formula	symmetry	system	lab value	theory	remark	result
ordered Hg0.4Zn0.6S0.4Se0.6	Cm, No. 8	neutral mercury monovacancy (next to 1 S and 3 Se), 30-atom cell	-	r²SCAN	doubtful	net spin magnetic moment per cell 0.222 μB; largest on-site spin moment 0.039 μB
GeSi2N4	P21/m, No. 11	(010) surface, 5.9 Å film	-	PBEsol	-	ionization potential 6.06 eV
Fe2Ni	P-3m1, No. 164	-	-	MACE-MPA-0 (machine-learned potential)	-	volume 11.6 Å³/atom
ordered BiSbSe1.5Te1.5	C2/m, No. 12	2D sheet, 1 layer	-	MACE-MPA-0+D3(BJ) (machine-learned potential)	-	energy of cleavage 0.43 J m-2
zinc-blende gallium phosphide	-	(110) surface, 13.6 Å film	bulk GaP (cubic, F-43m): band gap 2.26 eV (300 K)	HSE06@PBE	-	calculated band gap 1.64 eV
Al5Cu4Ni	C2/m, No. 12	-	-	SevenNet-0 (machine-learned potential)	-	compression modulus 109 GPa
Zr8C3N5	Cm, No. 8	boron-on-carbon substitution (site 2 of 3), 1 in 9	-	PBEsol	-	DOS within ~0.4 eV of EF 0.280 states/eV per atom
PtPdSi	Amm2, No. 38	neutral palladium-on-silicon antisite (next to 4 Pd and 5 Pt), 36-atom cell	-	PBEsol	-	mean radial displacement of the defect's first coordination shell (positive outward) 0.129 angstrom; max. displacement of host atoms 0.215 angstrom
ordered InP0.5Sb0.5	R-3m, No. 166	-	-	PBE+D4	-	DOS within ~0.2 eV of EF 0.483 states/eV per atom; mean Fermi velocity ⟨vF⟩ 7.970 10⁵ m/s
ordered Hf0.5Ti0.5O2	I-4m2, No. 119	nitrogen-on-oxygen substitution (next to 1 Hf and 2 Ti), 1 in 20	-	PBE	-	lattice parameter along the a axis 3.927 angstrom; unit-cell edge length c 10.16 angstrom; doped-site bond distance d_avg, averaged over the 3 nearest neighbours 2.096 angstrom; volume change per atom 0.426 %
YScGaN3	P3m1	neutral Ga vacancy, under -3% of biaxial strain in the (0001) plane, 24-atom cell	-	PBE	doubtful: the moment doesn't fit the electron count, so bands are partly filled on this k-mesh	calculated largest Eg near the Fermi energy 0.780 eV; calculated HOMO-LUMO energy gap ΔEHL 0.000 eV
KCuMnS2	I-4m2, No. 119	(100) surface, 5.8 Å film	-	PBEsol	-	work function Φ 3.76 eV
LiGa3	Pm-3m, No. 221	(111) surface, 4.6 Å film	-	PBE	doubtful	DOS within ~0.2 eV of EF 0.395 states/eV per atom
Ba2ZrS4	I4/mmm	(100) surface, 4.9 Å film	-	HSE06@PBE	-	calculated band gap 2.89 eV
KO3Cl phase II	R3m	-	KO3Cl (P21/m): volume 17.05 Å³/atom (diffraction)	MACE-MPA-0 (machine-learned potential)	doubtful: it relaxed to a cell whose proportions differ from the given one's by over 8%	volume 18.9 Å³/atom
TlGaTeSe	Ama2, No. 40	arsenic-on-selenium substitution (site 2 of 2), 1 in 8	-	PBEsol	-	ΔE_sub 1.49 eV
AgCuSn	I4/mmm	(001) surface, 19.2 Å film	-	SevenNet-0 (machine-learned potential)	-	surface energy σ 0.32 J m-2
TaTi3Si3Ge	Pmm2	neutral Si-on-Ti antisite (site 3 of 3), 32-atom cell, from the pure elements	-	PBEsol	doubtful: it includes the strain energy of another functional's geometry	formation energy 1.35 eV
B1 germanium carbide	-	-	-	RPBE	doubtful	DOS within ~0.4 eV of EF 0.367 states/eV per atom
HfVO4	Cmmm, No. 65	(010) surface, 13.2 Å film	-	r²SCAN+D3(BJ)	-	work function Φ 5.34 eV
BN	-	sheet	-	HSEsol	-	calculated largest Eg near the Fermi energy 5.734 eV; calculated HOMO-LUMO energy gap ΔEHL 5.734 eV
indium(I) iodide	Cmcm, No. 63	(001) surface, 14.1 Å film	-	HSE06	-	calculated minimum direct energy gap 2.045 eV
wurtzite zinc sulfide	-	neutral lithium interstitial, 36-atom cell, S-rich	-	PET-OMAD-S (machine-learned potential)	-	formation energy -0.12 eV
PaCl5	C2/c	-	-	HSEsol	-	calculated largest Eg near the Fermi energy 3.643 eV; calculated HOMO-LUMO energy gap ΔEHL 3.643 eV
willemite-II silicon nitride	I-43d, No. 220	neutral oxygen interstitial, 28-atom cell, N-rich	-	MACE-MPA-0+D3(BJ) (machine-learned potential)	-	formation energy 2.52 eV
Ce2Cu3Zn	Cm, No. 8	-	-	PBEsol	-	formation enthalpy -0.13 eV/atom
SnSi4C3Ge2	Cm, No. 8	boron-on-carbon substitution (site 1 of 3), 11.1% B	-	GFN1-xTB (tight binding)	-	DOS within ~0.4 eV of EF 0.195 states/eV per atom
Cr6CdGe	Pm-3, No. 200	-	-	PBEsol	-	DOS within ~0.4 eV of EF 0.736 states/eV per atom
ordered ScSbSe0.5Te2.5	Cm, No. 8	2D sheet, 1 layer	-	MACE-MPA-0+D3(BJ) (machine-learned potential)	-	energy of cleavage 0.49 J m-2
tetradymite-type Sb2SeTe2	-	2D sheet, 3 layers	bulk Sb2SeTe2 (R-3m): band gap 0.34 eV (296 K, optical transmission)	r²SCAN	-	calculated minimum direct energy gap 0.360 eV
Rh2Bi	Fm-3m, No. 225	germanium-on-bismuth substitution, 1 in 8	-	r²SCAN	-	DOS within ~0.4 eV of EF 0.536 states/eV per atom
AgSnSe2	R-3m	(11-20) surface, 4.1 Å film	-	PBE	-	nearest-neighbor distance averaged over all atoms 2.632 angstrom; vertical distance between the film's topmost and bottommost nuclei 2.064 angstrom; separation of the closest pair of atoms 2.616 angstrom